Compound  Space group  System  Functional  Remark  Result  experimental value
full-Heusler AlCo<sub>2</sub>Fe  -  uniaxial [001] strain of -1.2%  PBEsol+DMFT  -  largest lasting moment of a d shell in the paramagnet 2.543 μB; largest instantaneous moment of a d shell 2.761 μB  -
rhombohedral BaBiO<sub>6</sub>SbSr  R3  -  PET-OMat-S (machine-learned potential)  -  volume 15.8 Å³/atom  -
orthorhombic GaMgRu  Cmcm  -  DFT (r2SCAN)  -  lattice constant a 4.395 Å; lattice constant b 9.570 Å; lattice constant c 4.479 Å; density 6.879 g/cm³; mean distance to the nearest neighbour 2.539 Å  -
cubic B<sub>3</sub>InN<sub>4</sub>  P-43m  pressurized to 6 GPa  DFT (r2SCAN)  without LO-TO splitting  top optical phonon 1038 cm-1  -
orthorhombic Ni<sub>5</sub>Pd  Cmmm  -  DFT (r2SCAN)  without LO-TO splitting  top optical phonon 281 cm-1  -
tetragonal MgSe<sub>2</sub>Zn  I-42d  -  DFT (r2SCAN)  -  volume 24.4 Å³/atom  -
Pd2PtAl  P4/mmm  -  SG4  -  bulk modulus 211 GPa  -
Cd4Mg2Se5Te  Cm  -  r2SCAN-L  doubtful: it includes the strain energy of another functional's geometry  energy of formation -0.88 eV/atom  -
beta-NaS  -  -  DFT (r2SCAN)  -  volume 22.0 Å³/atom  NaS (R-3m): volume 26.23 Å³/atom (diffraction)
monoclinic C<sub>2</sub>KN<sub>2</sub>Na  C2/c  -  DFT (r2SCAN)  doubtful  hole mass (harmonic mean over directions) 3.210 m_e  -
hexagonal IrLaSb  P6<sub>3</sub>/mmc  -  hybrid DFT (HSE06)  -  density of states within about 0.2 eV of the Fermi level 0.884 states/eV per atom  -
trigonal AgF<sub>6</sub>NaPt  P312  -  DFT-LDA  doubtful  hole mass (harmonic mean over directions) 4.395 m_e  -
tetragonal CdPb<sub>4</sub>Te<sub>5</sub>  I4/m  -  PET-MAD-S 1.6 (machine-learned potential)  -  bulk modulus 39 GPa  -
orthorhombic CdS<sub>2</sub>SeTeZn<sub>3</sub>  Amm2  -  Stillinger-Weber (force field)  -  transverse speed of sound in a polycrystal 2.636 km/s; elastic Debye temperature 303.9 K  -
orthorhombic In<sub>3</sub>Zr<sub>5</sub>  Cmmm  -  DFT (r2SCAN)  -  density 7.461 g/cm³; mean distance to the nearest neighbour 3.120 Å; lattice constant a 8.912 Å; lattice constant b 8.941 Å; lattice constant c 4.472 Å; mean distance from the Zr site to its 12 nearest neighbours 3.155 Å  -
cubic CuMg<sub>2</sub>Ni  Fm-3m  -  optPBE-vdW  -  energy of formation -0.16 eV/atom  -